Computed values

In experiments on HfS0.5Se1.5 (alloy, P-3m1), the band gap is 1.35 eV (300 K, optical absorption edge). Calculations on ordered HfS₀.₅Se₁.₅ (C2/m, no. 12) with HSE06@PBE yield a theoretical band gap of 1.14 eV.
As measured, BiSI (Pnma) has a formation enthalpy of -0.4187 eV/atom (powder, 298 K, EMF with an ionic-liquid electrolyte). With LAK, we obtain for demicheleite-(I) (BiSI) (remark: doubtful: it includes the strain energy of another functional's geometry) a ΔH_f of -0.57 eV atom⁻¹.